DFT results

carbon ditelluride (CTe2) [P4_2/mnm], under 2 GPa / r²SCAN+D3(BJ) / average volume per atom 30.8 Å^3/atom
MoNi2Ga [P4/mmm] / rMS-RPBEl (remark: doubtful: it includes the strain energy of another functional's geometry) / ΔE_f -0.21 eV atom⁻¹
ZrRuCoGa [F-43m] / DFT (PBEsol) / K_0 200 GPa
TiNb2Mo3 [Cmmm], ε_biax = -0.75% in the (010) plane / PET-MAD-S 1.6 (machine-learned potential) / average volume per atom 16.5 Å^3/atom
CuS2O7 [P-1], at 3 GPa / GAM / magnetic moment per atom 0.10 μ_B/atom
Cs2AuBi [Cmcm], ε_biax = +1.5% in the (100) plane / HSE06 hybrid DFT / calculated lowest direct bandgap 1.202 eV / hole effective mass m_h* harmonically averaged over directions 1.308 m0 / E(ε) − E(0) 1.742 meV per atom / average of the two in-plane principal stresses (tension taken as positive) 0.396 GPa
PbHg4S5 [I4/mmm], at 0.5 GPa / HSE06 hybrid DFT / density of states within about 0.2 eV of the Fermi energy 0.145 states/eV per atom
In2GaB2N5 [R3m] / r2SCAN meta-GGA / electron effective mass m* 0.19 m0
Sc4Hf2TlIn [P4/mmm] / r2SCAN meta-GGA / calculated energy gap 0.00 eV
B6Sb [R-3m] / DFT (PBEsol) / static ε_r 9.4
Y3Ru2Zn4 [C2/m], +1% biaxial strain in the (001) plane / r2SCAN meta-GGA / unit-cell parameter a 10.96 Å / unit cell dimension b 4.177 Å / lattice constant c 8.509 Å / D_calc 6.878 g/cm^3 / average nearest-neighbor distance ⟨d_NN⟩ 2.666 Å / smallest first-neighbour distance of yttrium 2.872 Å
lithium metagermanate (Li2GeO3) [Cmc2_1] / r2SCAN meta-GGA / average volume per atom 10.5 Å^3/atom; vs observed: volume = 10.66 Å³/atom (diffraction)
C16H22O8 [P-1], under 1 GPa / r²SCAN+D3(BJ) / average volume per atom 8.5 Å^3/atom; vs observed: C16H22O8 (P-1) at ambient pressure: volume = 9.77 Å³/atom (293 K, diffraction)
TaVP2O10 [P4mm], under 2 GPa / DFT (PBEsol) / median optical transition energy 5.950 eV
Mg2Hg3SeSTe3 [C222_1] / GW (G0W0 from r²SCAN) / calculated energy gap 0.98 eV
HfFe4Al [F-43m], ↑↑↓↓ / r2SCAN meta-GGA (remark: doubtful) / energy relative to the FM-initialized state 351.4 meV per Fe atom